Within hybrid DFT (HSE06), CuIr4Ni5Pt4 (P-1, #2) is found to have a theoretical bandgap energy of 0.00 eV.
A Pb(V) center in Ca3N3V (Cmcm, #63) (substituted fraction x = 1/4) was studied in hybrid DFT (HSE06) (remark: doubtful), where its maximum atom-resolved spin moment equals 0.565 μ_B.
Within DFT (r2SCAN), a Cu(Au)^{0} center in AuCu3Sn4 (P-3m1, #164) (simulation box of 48 atoms) is found to have a density of electronic states g(E) within roughly 0.4 eV on either side of the Fermi level of 0.324 states/eV per atom.
The (100) surface of Mn2CoNi (I-4m2) (5.2 Å film) was studied in PET-OMat-S (machine-learned potential), where its surface energy equals 2.45 J m-2.
CdF4Rb2(001) (I4/mmm, #139) (20.7 Å slab) was studied in DFT (PBEsol), where its ionization potential (IP) equals 5.77 eV.
Within DFT (PBEsol), Hf6AgSb2 (P-62m) is found to have a bulk elastic modulus of 131 GPa.
Within rev-vdW-DF2, ScGeSbTe4 (Cm) is found to have a direction-averaged hole mass m_h (harmonic mean) of 0.189 mₑ.
Within hybrid DFT (HSE06), ordered Hg0.5Zn0.5S0.25Te0.75(010) (Cm, #8) (10.8 Å slab) is found to have a theoretical bandgap energy of 1.66 eV.
Within DFT (PBEsol), AgO4PZn(100) (I-4, #82) (12.8 Å slab) is found to have an ionization potential (IP) of 6.95 eV.
Within hybrid DFT (HSE06), a Cd(i)^{0} center in CdPb2SSe2 (Imm2, #44) (simulation box of 30 atoms) is found to have a theoretical largest E_g near the Fermi energy of 0.284 eV and a theoretical energy separation between the highest filled and lowest empty states of 0.284 eV.
Within r2SCAN+rVV10, TiV5Pt2 (P-4m2) is found to have a cell volume per atom of 13.9 Å³ per atom.
When undoped YInO3 (P63cm) is measured, the band gap is 3.8 eV (powder, diffuse reflectance edge). Within r2SCAN0, Ni substituting for In in YInO3 (P63cm) (1 in 6) (remark: doubtful: the moment doesn't fit the electron count, so bands are partly filled on this k-mesh) is found to have a theoretical largest E_g near the Fermi energy of 2.391 eV, a theoretical energy separation between the highest filled and lowest empty states of 0.000 eV, a total magnetic moment per cell of 1.5 μ_B and a maximum atom-resolved spin moment of 1.570 μ_B.
A Ga(Al) center in AlCu7 (Fm-3m, #225) (substituted fraction x = 1/4) was studied in hybrid DFT (HSE06), where its substitutional energy equals 0.19 eV.
A neutral Sr interstitial in SrZn3Ga9 (P-1) (26-atom cell, from the pure elements) was studied in hybrid DFT (HSE06) (remark: doubtful: it includes the strain energy of another functional's geometry), where its formation energy equals 0.68 eV.
Within PBEsol+DMFT, vanadium incorporated on the Mn sublattice in Mn2Rh3Sb (P-3m1, #164) (substituted fraction x = 1/12) is found to have a largest persistent d-electron local moment in the paramagnet of 3.963 μ_B and a largest equal-time local magnetic moment of any d shell of 4.059 μ_B.
BaH4Mg(110) (Cmcm, #63) (11.8 Å slab) was studied in HISS, where its theoretical bandgap energy equals 3.40 eV.